β-cristobalite-type GeO2 (I-42d, no. 122), +2.4% [001] uniaxial strain
functional: HSE06
a-axis length: 5.066 Å
length of lattice vector c: 7.769 Å
crystallographic density Dx: 3.485 g/cm^3
nearest-neighbor distance averaged over all atoms: 1.738 Å
d_min(O–first shell): 1.738 Å
longest O bond length in the first coordination shell: 1.738 Å
measured: unstrained GeO2 (tetragonal, P42/mnm): density 6.24 g/cm³

AgCNS (Pnnm, no. 58), under biaxial strain of -0.75% in the (001) plane
functional: HSE06
a-axis length: 7.147 Å
b-axis lattice constant: 11.40 Å
length of lattice vector c: 4.293 Å
crystallographic density Dx: 3.151 g/cm^3
nearest-neighbor distance averaged over all atoms: 1.546 Å
d_min(C–first shell): 1.158 Å
measured: AgCNS (Pnnm): a = 7.043, b = 11.219, c = 4.083 Å (diffraction, on the paper's own axes); unstrained AgCNS (C2/c): density 3.746 g/cm³

ZrAu4 intermetallic (I4/m, no. 87)
functional: r²SCAN
a-axis length: 6.605 Å
length of lattice vector c: 4.133 Å
crystallographic density Dx: 16.19 g/cm^3
nearest-neighbor distance averaged over all atoms: 2.895 Å
average bond length from Zr to its 12 closest atoms: 2.932 Å

half-Heusler VNiSb, at a pressure of 2.5 GPa
functional: r²SCAN
a-axis length: 5.830 Å
crystallographic density Dx: 7.756 g/cm^3
nearest-neighbor distance averaged over all atoms: 2.525 Å
avg. NN distance at the Ni site (8 neighbors): 2.525 Å
measured: VNiSb (half-Heusler, F-43m) at ambient pressure: a = 5.78 Å

HgZn3S2Te2 (P3m1, no. 156)
functional: r²SCAN
a-axis length: 4.125 Å
length of lattice vector c: 13.83 Å
crystallographic density Dx: 5.833 g/cm^3
nearest-neighbor distance averaged over all atoms: 2.475 Å

CdInPSe (R3m, no. 160)
functional: HSE06
a-axis length: 4.232 Å
length of lattice vector c: 21.05 Å
crystallographic density Dx: 5.145 g/cm^3
nearest-neighbor distance averaged over all atoms: 2.576 Å
average bond length from In to its 4 closest atoms: 2.583 Å

In2Ga2S3Se (P3m1), at 3 GPa
functional: HSE06+D3
a-axis length: 3.696 Å
length of lattice vector c: 15.55 Å
crystallographic density Dx: 4.915 g/cm^3
nearest-neighbor distance averaged over all atoms: 2.433 Å
d_min(Ga–first shell): 2.351 Å
longest Ga bond length in the first coordination shell: 2.430 Å

KSnAs (R3m)
functional: r²SCAN
a-axis length: 4.107 Å
length of lattice vector c: 19.62 Å
crystallographic density Dx: 4.044 g/cm^3
nearest-neighbor distance averaged over all atoms: 2.942 Å

Sn2SiGe2 (R3m, no. 160)
functional: r²SCAN
a-axis length: 4.231 Å
length of lattice vector c: 52.23 Å
crystallographic density Dx: 5.054 g/cm^3
nearest-neighbor distance averaged over all atoms: 2.541 Å
d_min(Sn–first shell): 2.585 Å
longest Sn bond length in the first coordination shell: 2.814 Å

chalcopyrite ZnGeP2, under biaxial strain of -1% in the (110) plane
functional: r²SCAN
a-axis length: 5.435 Å
length of lattice vector c: 10.62 Å
crystallographic density Dx: 4.234 g/cm^3
nearest-neighbor distance averaged over all atoms: 2.324 Å
d_min(Zn–first shell): 2.342 Å
longest Zn bond length in the first coordination shell: 2.354 Å
measured: unstrained ZnGeP2 (I-42d): density 4.12 g/cm³ (single crystal); unstrained ZnGeP2 (chalcopyrite, I-42d): a = 5.465, c = 10.771 Å (298 K)

Cu3AsS2Se2 (C2, no. 5)
functional: r²SCAN
a-axis length: 12.01 Å
b-axis lattice constant: 5.404 Å
length of lattice vector c: 5.419 Å
crystallographic density Dx: 5.138 g/cm^3
nearest-neighbor distance averaged over all atoms: 2.298 Å
angle between the a and c axes of the conventional cell: 116.3 °

FeV (Pm-3m)
functional: r²SCAN
remark: doubtful
a-axis length: 2.939 Å
crystallographic density Dx: 6.983 g/cm^3
nearest-neighbor distance averaged over all atoms: 2.545 Å
d_min(V–first shell): 2.545 Å
longest V bond length in the first coordination shell: 2.545 Å
measured: a = 2.91 Å (295 K, experimental value quoted from the Pearson database)

YNiAuZn intermetallic (R3m, no. 160), under biaxial strain of +0.75% in the (0001) plane
functional: r²SCAN
a-axis length: 4.309 Å
length of lattice vector c: 13.74 Å
crystallographic density Dx: 9.245 g/cm^3
nearest-neighbor distance averaged over all atoms: 2.618 Å
d_min(Ni–first shell): 2.496 Å
longest Ni bond length in the first coordination shell: 3.048 Å

HfTaMo2 intermetallic (P4/mmm, no. 123)
functional: r²SCAN
a-axis length: 3.251 Å
length of lattice vector c: 6.583 Å
crystallographic density Dx: 13.16 g/cm^3
nearest-neighbor distance averaged over all atoms: 2.804 Å

Ta2NbW3 intermetallic (P4/mmm, no. 123)
functional: r²SCAN
a-axis length: 3.228 Å
length of lattice vector c: 9.672 Å
crystallographic density Dx: 16.58 g/cm^3
nearest-neighbor distance averaged over all atoms: 2.793 Å
average bond length from W to its 8 closest atoms: 2.794 Å

lead cadmium sulfide (PbCd2S3) (Imm2, no. 44), +3% [001] uniaxial strain
functional: r²SCAN
a-axis length: 4.187 Å
b-axis lattice constant: 13.06 Å
length of lattice vector c: 6.252 Å
crystallographic density Dx: 5.131 g/cm^3
nearest-neighbor distance averaged over all atoms: 2.591 Å
d_min(S–first shell): 2.541 Å

NbMoPd intermetallic (P4/nmm, no. 129)
functional: r²SCAN
a-axis length: 3.240 Å
length of lattice vector c: 9.254 Å
crystallographic density Dx: 10.10 g/cm^3
nearest-neighbor distance averaged over all atoms: 2.703 Å
d_min(Pd–first shell): 2.686 Å
longest Pd bond length in the first coordination shell: 3.240 Å

Ta2NbRu2Cu intermetallic (P4mm, no. 99)
functional: GGA-PBEsol
a-axis length: 3.023 Å
length of lattice vector c: 10.06 Å
crystallographic density Dx: 13.02 g/cm^3
nearest-neighbor distance averaged over all atoms: 2.685 Å

dysprosium manganese silicide (DyMn2Si2) (I4/mmm, no. 139)
functional: GGA-PBEsol
a-axis length: 3.852 Å
length of lattice vector c: 10.14 Å
crystallographic density Dx: 7.252 g/cm^3
nearest-neighbor distance averaged over all atoms: 2.461 Å
measured: a = 3.923, c = 10.453 Å (ThCr2Si2 type, powder, X-ray diffraction)

barium lead zirconium oxide (BaPbZr2O6) (Imm2, no. 44)
functional: r²SCAN
a-axis length: 5.921 Å
b-axis lattice constant: 8.336 Å
length of lattice vector c: 5.991 Å
crystallographic density Dx: 6.996 g/cm^3
nearest-neighbor distance averaged over all atoms: 2.164 Å

niobium manganese germanide (Nb2Mn3Ge) (R-3m, no. 166)
functional: r²SCAN
a-axis length: 4.934 Å
length of lattice vector c: 12.09 Å
crystallographic density Dx: 8.269 g/cm^3
nearest-neighbor distance averaged over all atoms: 2.608 Å

triclinic Mg2V2O7, +0.8% [100] uniaxial strain
functional: r²SCAN
a-axis length: 4.971 Å
b-axis lattice constant: 5.395 Å
length of lattice vector c: 10.56 Å
crystallographic density Dx: 3.280 g/cm^3
nearest-neighbor distance averaged over all atoms: 1.758 Å
d_min(Mg–first shell): 1.987 Å
measured: Mg2V2O7 (triclinic, P-1): a = 4.93, b = 5.42, c = 10.679 Å (powder XRD, on the paper's own axes); unstrained Mg2V2O7 (triclinic, P-1): density 3.1 g/cm³

ZrGeO4 (Cmmm, no. 65)
functional: r²SCAN
a-axis length: 6.523 Å
b-axis lattice constant: 6.678 Å
length of lattice vector c: 3.062 Å
crystallographic density Dx: 5.673 g/cm^3
nearest-neighbor distance averaged over all atoms: 1.936 Å
d_min(Zr–first shell): 2.063 Å

lithium indium bromide (Li2InBr3) (P-4m2, no. 115), at a pressure of 4 GPa
functional: r²SCAN
a-axis length: 3.845 Å
length of lattice vector c: 9.658 Å
crystallographic density Dx: 4.285 g/cm^3
nearest-neighbor distance averaged over all atoms: 2.566 Å
mean distance between the Br site and its first-shell neighbors: 2.420 Å

BaSiF6 (Fm-3m, no. 225)
functional: r²SCAN
a-axis length: 8.566 Å
crystallographic density Dx: 2.953 g/cm^3
nearest-neighbor distance averaged over all atoms: 1.806 Å
d_min(Si–first shell): 1.694 Å
longest Si bond length in the first coordination shell: 1.694 Å
measured: BaSiF6 (rhombohedral, R-3m): density 4.29 g/cm³

Sc3Ga (Pm-3m)
functional: r²SCAN
a-axis length: 4.376 Å
crystallographic density Dx: 4.053 g/cm^3
nearest-neighbor distance averaged over all atoms: 3.095 Å

Ti3RuRh2 intermetallic (P4/mmm, no. 123)
functional: r²SCAN
a-axis length: 3.105 Å
length of lattice vector c: 9.099 Å
crystallographic density Dx: 8.529 g/cm^3
nearest-neighbor distance averaged over all atoms: 2.658 Å
average bond length from Ru to its 8 closest atoms: 2.656 Å

scandium gallium zinc oxide (ScGaZnO4) (R3m, no. 160)
functional: r²SCAN
a-axis length: 3.271 Å
length of lattice vector c: 25.52 Å
crystallographic density Dx: 5.141 g/cm^3
nearest-neighbor distance averaged over all atoms: 1.964 Å
d_min(Zn–first shell): 1.955 Å
longest Zn bond length in the first coordination shell: 1.987 Å

potassium iridium selenide (KIrSe2) (P-3m1, no. 164)
functional: r²SCAN
a-axis length: 3.857 Å
length of lattice vector c: 7.195 Å
crystallographic density Dx: 6.972 g/cm^3
nearest-neighbor distance averaged over all atoms: 2.717 Å

barium bismuth zirconium oxide (BaBi2ZrO6) (R-3, no. 148), at a pressure of 4.5 GPa
functional: r²SCAN
a-axis length: 6.322 Å
length of lattice vector c: 14.31 Å
crystallographic density Dx: 7.468 g/cm^3
nearest-neighbor distance averaged over all atoms: 2.187 Å
d_min(O–first shell): 2.096 Å
longest O bond length in the first coordination shell: 2.096 Å

Be2PN3 (Cmc21, no. 36), at a pressure of 5 GPa
functional: r²SCAN
a-axis length: 8.368 Å
b-axis lattice constant: 4.838 Å
length of lattice vector c: 4.535 Å
crystallographic density Dx: 3.293 g/cm^3
nearest-neighbor distance averaged over all atoms: 1.651 Å
d_min(P–first shell): 1.601 Å
measured: Be2PN3 (Cmc21): a = 8.461, b = 4.878, c = 4.569 Å (powder X-ray diffraction, on the paper's own axes)

Mo2RhCo (Pmmm), +3.6% uniaxial strain along [001]
functional: r²SCAN
a-axis length: 2.683 Å
b-axis lattice constant: 3.730 Å
length of lattice vector c: 5.548 Å
crystallographic density Dx: 10.58 g/cm^3
nearest-neighbor distance averaged over all atoms: 2.629 Å
d_min(Co–first shell): 2.639 Å